[DFT (LDA)] monoclinic NbGaS2Se2 (Pm, no. 6) (remark: doubtful: it includes the strain energy of another functional's geometry): heat of formation = -0.67 eV/atom
[PBE+D4] orthorhombic Al3B4N6P (Imm2, no. 44) (remark: doubtful: it includes the strain energy of another functional's geometry): heat of formation = -0.89 eV/atom
[PET-MAD-S 1.6 (machine-learned potential)] monoclinic Pd3MgN3F3 (Pm, no. 6): maximum zone-centre vibrational frequency of the computational cell = 756.6 cm⁻¹
[DFT-PBEsol] cubic Te (Pm-3m, no. 221), neutral single vacancy (V_Te), calculated in a cell of 32 atoms: avg. 1NN radial relaxation around the defect (+ outward, − inward) = 0.051 Å, maximum host-atom displacement Δr_max = 0.051 Å
[SevenNet-l3i5 (machine-learned potential)] beta-Si3N4 (P63/m, no. 176), aluminum substituting for silicon (Al_Si), sublattice concentration 1/12: substitution energy = 1.20 eV
[PET-MAD-S 1.6+D3(BJ) (machine-learned potential)] trigonal ordered In0.5Ga0.5Sb (P3m1, no. 156): atomic volume = 31.4 Å³ per atom
[PBE+D3(BJ)] trigonal MoSSe (P-3m1, no. 164), nitrogen substituting for selenium (N_Se), 25% N-doped, at a (0001) biaxial strain of -3% (ordered structure's axes): unit-cell parameter a = 3.115 Å, cell parameter along the c axis = 12.08 Å, average of the 3 shortest interatomic distances from the doping site = 2.039 Å, relative variation of the volume per atom = -3.853 %
[PET-OMAD-S (machine-learned potential)] orthorhombic titanium niobium nitride TiNb2N3 (Cmcm, no. 63): G_VRH = 155.5 GPa, Hill-averaged Young's modulus = 393.9 GPa, ν (Hill average) = 0.267, speed of sound (longitudinal, polycrystalline) = 8.030 km/s, speed of sound (shear waves, polycrystal) = 4.530 km/s, Debye temperature from elastic constants = 694.7 K
[DFT (r2SCAN)] In2MoO6 (P42/mnm), (001) surface, 4.8 Å film: electron affinity = 3.82 eV
[DFT-PBEsol] MgSiN2 (P3m1), (11-20) surface, 6.2 Å film: calculated min. direct gap = 1.880 eV; vs measured: MgSiN2 (Pna21): smallest direct gap = 6.35 eV (film, optical transmittance)
[DFT-PBE] hexagonal NbSiC2 (P63mc, no. 186), phosphorus substituting for carbon (P_C) (next to 3 Nb and 1 Si), sublattice concentration 1/16 (remark: doubtful: it includes the strain energy of another functional's geometry): substitution energy = 0.34 eV
[DFT-PBEsol] orthorhombic Ag2GeS3(100) slab (Cmc21, no. 36), 5.8 Å thick film: γ_surf = 0.21 J/m^2
[PBE+D3(BJ)] Bi4SSeTe4 (C2/m): heat of formation = -0.31 eV/atom
[DFT (r2SCAN)] MgCdZn4O6 (P1), Al substituting for Zn (site 4 of 4), 1 in 8: substitution energy = -2.64 eV
[hybrid DFT (HSE06)] zinc-blende InAs: calculated energy band gap = 0.46 eV; vs measured: band gap = 0.36 eV (zincblende, 300 K, direct)
[HSE03] TlPbI3 (Cmcm), (110) surface, 8.7 Å film: calculated min. direct gap = 3.089 eV; vs measured: bulk TlPbI3 (Cmcm): band gap = 2.25 eV (single crystal)
[SevenNet-l3i5 (machine-learned potential)] monoclinic Zn2GaScIn2O8 (Pm, no. 6): G_VRH = 52.78 GPa, Hill-averaged Young's modulus = 141.3 GPa, maximum zone-centre vibrational frequency of the computational cell = 640.1 cm⁻¹, energy of mixing ΔE_mix (reference states: InGaZnO4 and InScZnO4, both in space group R3m) = 0.077 meV atom⁻¹
[DFT (r2SCAN)] Ta2WMoP4 (Cm), neutral P vacancy (next to 1 Mo, 2 Ta and 3 W), 24-atom cell: avg. 1NN radial relaxation around the defect (+ outward, − inward) = 0.016 Å, maximum host-atom displacement Δr_max = 0.093 Å
[DFT (LDA)] theta-Al2O3 (C2/m, no. 12), neutral aluminum vacancy (V_Al) (6-fold site), Al-rich environment, 30 atoms per supercell: E_form = 13.44 eV
[HSE06@PBE] alpha-NaFeO2-type HfSrN2(11-20) slab, 8.2 Å thick film: E_vac − E_VBM = 3.25 eV
[vdW-DF] trigonal Si5C (P3m1, no. 156), nitrogen substituting for carbon (N_C), sublattice concentration 1/4: electronic density of states near the Fermi level (within about 0.4 eV) = 0.141 states/eV per atom
[PET-OMat-S (machine-learned potential)] HfGe2Si3N8 (Cm): atomic volume = 9.9 Å³ per atom
[DFT-PBEsol] orthorhombic rhodium iridium oxide RhIr3O8 (Cmmm, no. 65): unit-cell parameter a = 6.328 Å, lattice parameter b = 6.351 Å, cell parameter along the c axis = 6.286 Å
[PBE+D3(BJ)] CdGeI6 (P312), sheet, 4 layers: mean distance to the closest neighbouring atom = 2.811 Å, thickness d from the bottommost to the topmost atom = 23.83 Å, mean layer spacing = 6.832 Å